Computed values

* Mg3NSb in Pm-3m, same cell size and shape as Mg3NBi: PBEsol0 computed minimum direct energy gap 2.214 eV; vs experiment: Mg3NSb (Pm-3m): smallest direct gap = 1.3 eV (film, 295 K, optical absorption onset)
* CaScZn4 in F-43m: PET-OMat-S (machine-learned potential) (remark: without LO-TO splitting) ω_max(Γ) 214 1/cm
* TaWV2S8 in Pmm2, +2.4% biaxial strain in the (010) plane: LDA near-Fermi-level density of states (DOS, window half-width ≈ 0.4 eV) 0.597 states/eV per atom, spin polarization ratio near the Fermi energy -2.63 %, maximum spin magnetic moment on a single atom 0.573 μB
* Mn2NiGe in P4/mmm: SOGGA total magnetic moment per atom 1.48 Bohr magnetons per atom
* HgP2 in Pna2_1, uniaxial strain ε = -1.5% along [001]: r2SCAN unit-cell parameter a 9.906 Å, cell length b 5.475 Å, lattice parameter c 5.075 Å, ρ_calc 6.336 g/cm³, average nearest-neighbor distance 2.284 Å, distance from phosphorus to the closest atom in its first coordination shell 2.173 Å
* aluminum arsenate in Cmmm: r2SCAN directionally averaged hole effective mass (harmonic mean) 1.269 m0
* RbAu2PTe4 in I222: HISS+SOC frequency of the lowest Γ-point optical mode (negative values denote imaginary frequencies) 11.63 1/cm
* MgSc2GeO6 in R3, on the lattice of MgSc2SnO6: LDA computed minimum direct energy gap 3.934 eV
* InAlSn2 in P4/mmm: WC near-Fermi-level density of states (DOS, window half-width ≈ 0.2 eV) 0.456 states/eV per atom
* KSeO2H in P2_1/m, same cell size and shape as KSeO2F: HSE06 computed minimum direct energy gap 4.142 eV
* W6SiAs in Pm-3: LAK near-Fermi-level density of states (DOS, window half-width ≈ 0.2 eV) 0.475 states/eV per atom
* Ge2BiInTe5 in Cm: HSE06 electron band mass 0.19 m0
* Y3GaN in Pm-3m: SevenNet-0 (machine-learned potential) V/N 21.6 A^3/atom
* CH2N4 in P1, at 2 GPa: HISS computed band gap 6.69 eV
* ditantalum silicide in I4/mcm, -1.2% isotropic strain within the (110) plane: OFR2 V/N 15.6 A^3/atom
* Cs3Li3P2 in R-3m, on the lattice of Cs3Li3As2: HSE06 computed minimum direct energy gap 2.130 eV
* Mo2CuRh in Pmm2: PBEsol near-Fermi-level density of states (DOS, window half-width ≈ 0.2 eV) 0.723 states/eV per atom, average Fermi velocity 3.890 10⁵ m/s, Voigt–Reuss–Hill shear modulus 92.51 GPa, Hill-averaged Young's modulus 248.4 GPa, unscreened plasma energy averaged over polarisation directions 5.269 eV, ρ × λ (directional average) 8.534 10⁻¹⁶ Ω m²
* Ag2Zn2In2Se3S3 in P1: SevenNet-0+D3(BJ) (machine-learned potential) Voigt–Reuss–Hill shear modulus 12.58 GPa, Hill-averaged Young's modulus 35.09 GPa, highest Gamma-point phonon wavenumber of the calculated cell 302.3 1/cm, enthalpy of mixing ΔH_mix from the Cm end members AgZnInS3 and AgZnInSe3 3.367 meV/atom, Poisson's ratio from the Hill-averaged bulk and shear moduli 0.395, polycrystalline P-wave velocity 3.735 km/s
* B4Al2PSb5 in P3m1: r2SCAN+SOC near-Fermi-level density of states (DOS, window half-width ≈ 0.4 eV) 0.114 states/eV per atom
* Mo2Ru in P-3m1: r2SCAN ρ_calc 10.78 g/cm³, average nearest-neighbor distance 2.647 Å, unit-cell parameter a 4.379 Å, lattice parameter c 5.434 Å, average distance from the Mo site to its 8 nearest neighbors 2.691 Å
* Ca3BPO3 in P6_3/mmc: mBJ (remark: doubtful) electron band mass 1.24 m0
* Ba4P2O in Cmce: r2SCAN+D3(BJ)-ATM enthalpy of formation -1.72 eV per atom
* L10 FePt in P4/mmm, at 3 GPa: WC total magnetic moment per atom 1.62 Bohr magnetons per atom; vs experiment: FePt (P4/mmm) at ambient pressure: net moment = 1.7 μB/atom
* KPbIrH6 in F-43m: TASK electron band mass 0.59 m0
* CaMgHf2O6 in Imm2: HSE06 (remark: doubtful: it includes the strain energy of another functional's geometry) enthalpy of formation -3.38 eV per atom
* Mg2AsP7 in P1: PBEsol (remark: without LO-TO splitting) ω_max(Γ) 471 1/cm
* MgRuAs in P-62m: N12-SX near-Fermi-level density of states (DOS, window half-width ≈ 0.2 eV) 0.243 states/eV per atom
* CdHgZn2Se4 in P3m1, sheared by +2.25% between the [11-20] and [1-100] axes: HSE06 frequency of the lowest Γ-point optical mode (negative values denote imaginary frequencies) 24.57 1/cm
* HfNb2Mn3 in P4/mmm: PBEsol (remark: without LO-TO splitting) ω_max(Γ) 299 1/cm
* InGa3As3N in Pm, +2.4% uniaxial strain along [001]: r2SCAN maximum distance from N to its first-shell neighbors 1.981 Å, avg. transverse strain ε_T -0.549 %
* NaCl-type gallium telluride, +1.5% isotropic strain within the (001) plane: HSE06 computed band gap 0.00 eV; vs experiment: unstrained GaTe (layered, C2/m): band gap = 1.8 eV (0 K)
* ZnMoN2 in P6_3/mmc: PBEsol (remark: doubtful: the gap is so narrow that the bands may be inverted) directionally averaged hole effective mass (harmonic mean) 0.801 m0